DFT results

HSE06@PBE predicts that the (010) surface of Ge2STe (Cm) (8.0 Å film) has an electron affinity χ of 3.79 eV. PBE+D3 predicts that α-silicon nitride (remark: doubtful: it includes the strain energy of another functional's geometry) has an E_form of -1.18 eV/atom. Experiment gives it a formation enthalpy of -828.7 kJ/mol (powder, 298.15 K, fluorine combustion calorimetry). PBE0@PBE gives Ga3P2As(010) surface (Cm) (5.8 Å film) a calculated band gap of 1.63 eV. r²SCAN gives ordered Ga0.5Al0.5P0.75As0.25 (Cm) a volume of 21.0 Å^3/atom. GGA-PBE gives a neutral vacant Zn site in ZnTe (zinc telluride) (32-atom cell, Zn-rich) a formation energy E_f of 2.34 eV. GGA-PBEsol gives a Sb-for-Se substitution in In2Fe2CSe (P4mm) (1 in 4) a substitution energy of 0.55 eV. PET-OMat-S (machine-learned potential) gives HfNbNO3 (P21) a volume of 11.5 Å^3/atom. r²SCAN gives γ''-iron mononitride(110) surface (6.0 Å film) a VBM depth below vacuum of 5.28 eV. PET-OMAD-S (machine-learned potential) gives HfZr2N3 (P-3m1) (remark: without LO-TO splitting) a maximum zone-center phonon frequency (no LO-TO splitting) of 551 cm^-1. HSE gives a sheet of GeSb2Se4 (R3m) (1 layer) a calculated direct band gap of 0.638 eV. HSE03 predicts that Cd4Hg2S5Se (Cm) has a calculated largest Eg near the Fermi energy of 1.185 eV and a calculated E_gap (HOMO-LUMO) of 1.185 eV. r2SCAN+rVV10 predicts that a two-dimensional structure of delta-gallium selenide (1 layer) has an electron affinity χ of 3.53 eV. Experiment gives GaSe (phase not stated) an electron affinity of 3.35 eV.